Calculated properties

compound, symmetry, case, method, remark, result, experiment
InGa2AlSb4, Pmm2, at 2 GPa, PET-OMat-S (machine-learned potential), -, lowest ω_opt(Γ) (< 0 if imaginary) 37.22 cm-1, -
zinc-blende GeC, F-43m, +3% biaxial strain in the (001) plane, DFT-PBEsol, -, static relative permittivity 11.5, -
Li8PbO6 (octalithium plumbate), R-3, -1.6% [0001] uniaxial strain, WC, -, electron band mass 0.66 mₑ, -
rocksalt scandium(III) nitride, Fm-3m, -, PET-MAD-S 1.6 (machine-learned potential), -, V/N 11.2 Å3/atom, volume 11.39 Å³/atom (diffraction)
Ba2Sr2Sn3Si5, Cm, "-3% biaxial strain parallel to (001), zero out-of-plane strain", MACE-MPA-0 (machine-learned potential), -, E(ε) − E(0) 21.72 meV/atom; mean in-plane stress σ_∥ (positive = tensile) -4.476 GPa, -
Hf3NbO8, P4/mmm, -, DFT-PBE, -, single-crystal elastic constant C44 64.64 GPa; ν_VRH 0.316; longitudinal wave speed c_L in a polycrystal 6.361 km/s; transverse acoustic velocity v_T in polycrystalline form 3.299 km/s; Debye temperature derived from elastic moduli 496.0 K, -
AuSbTe2, R-3m, -, MACE-MPA-0 (machine-learned potential), without LO-TO splitting, ω_max(Γ) 121 cm-1, -
RuNi2Si6, P-3m1, +2.4% isotropic strain within the (0001) plane, PET-OMat-S (machine-learned potential), -, E(ε) − E(0) 10.91 meV/atom; mean in-plane stress σ_∥ (positive = tensile) 5.365 GPa, -
Pb2ZrTiO6 (lead zirconate titanate 50/50), Pmm2, -, SevenNet-0 (machine-learned potential), without LO-TO splitting, ω_max(Γ) 714 cm-1, -
MgVPBr, Pmm2, -, DFT-PBEsol, -, V/N 24.3 Å3/atom, -
Sr2HfMnO6, P4/mmm, +2.4% isotropic strain within the (001) plane, PET-OMat-S (machine-learned potential), not the ground state, E(ε) − E(0) 14.41 meV/atom; mean in-plane stress σ_∥ (positive = tensile) 6.995 GPa, -
BaSrNb2O6, R-3m, lattice parameters set to BaSrTi2O6 values, MACE-MPA-0 (machine-learned potential), without LO-TO splitting, ω_max(Γ) 796 cm-1, -
Eu4PdIn12, Im-3m, -, PBE+U, -, V/N 26.9 Å3/atom, -
Ba2Zr7O16, R-3, -, DFT-PBEsol, -, V/N 13.0 Å3/atom, -
SnGeSi2O8, P2/m, -, rigid-ion Morse (force field), -, K_0 274 GPa, -
InGaAl2O6, Cm, "+3% biaxial strain parallel to (010), zero out-of-plane strain", HSE06@PBE, -, "calculated direct gap E_g,dir 4.251 eV", -